- FeMoO4 (P21212): r²SCAN+U maximum on-site magnetic moment 3.88 μB, saturation magnetization 0.00 T, Fermi-level spin polarization magnitude 0.00 %, energetic preference for ferromagnetism over the lowest-lying alternative ordering -95 meV per magnetic atom
- CrFe₃O₈ (Cmmm, orthorhombic): r2SCAN meta-GGA (remark: the magnetic order is undecided) maximum on-site magnetic moment 3.02 μB, saturation magnetization 0.20 T, Fermi-level spin polarization magnitude 100 %, energetic preference for ferromagnetism over the lowest-lying alternative ordering -98 meV per magnetic atom
- NaO₆RuSrTi (F4̄3m, cubic): r2SCAN meta-GGA maximum on-site magnetic moment 1.40 μB, saturation magnetization 0.00 T, Fermi-level spin polarization magnitude 0.00 %, energetic preference for ferromagnetism over the lowest-lying alternative ordering -151.6 meV per magnetic atom
- Ti2SiS5 (R-3m): r²SCAN+rVV10 maximum on-site magnetic moment 0.39 μB, saturation magnetization 0.00 T, Fermi-level spin polarization magnitude 0.00 %, energetic preference for ferromagnetism over the lowest-lying alternative ordering -4 meV per magnetic atom
- cuprous ferrite (CuFeO₂) (Pc, monoclinic): r²SCAN+U maximum on-site magnetic moment 3.66 μB, saturation magnetization 0.00 T, energetic preference for ferromagnetism over the lowest-lying alternative ordering -183 meV per magnetic atom [expt.: CuFeO2 (delafosite, R-3m): ordered moment 4.4 μB (for Fe); CuFeO2 (delafossite, rhombohedral, R-3m): saturation moment per atom 1.25 μB (powder, in a saturating field, 8 K, pulsed-field magnetization)]
- Co₃In₃Tl₄ (Im3̄m, cubic): r2SCAN meta-GGA maximum on-site magnetic moment 1.53 μB, saturation magnetization 0.00 T, Fermi-level spin polarization magnitude 0.00 %, energetic preference for ferromagnetism over the lowest-lying alternative ordering -42.1 meV per magnetic atom
- Y2Mn3P4 (C2/m): r²SCAN+rVV10 maximum on-site magnetic moment 3.82 μB, saturation magnetization 0.00 T, Fermi-level spin polarization magnitude 0.00 %
- Fe₂La₅N₇Nb₂Si₂ (I4/mmm, tetragonal): r2SCAN meta-GGA maximum on-site magnetic moment 2.53 μB, saturation magnetization 0.00 T, Fermi-level spin polarization magnitude 0.00 %, energetic preference for ferromagnetism over the lowest-lying alternative ordering -112 meV per magnetic atom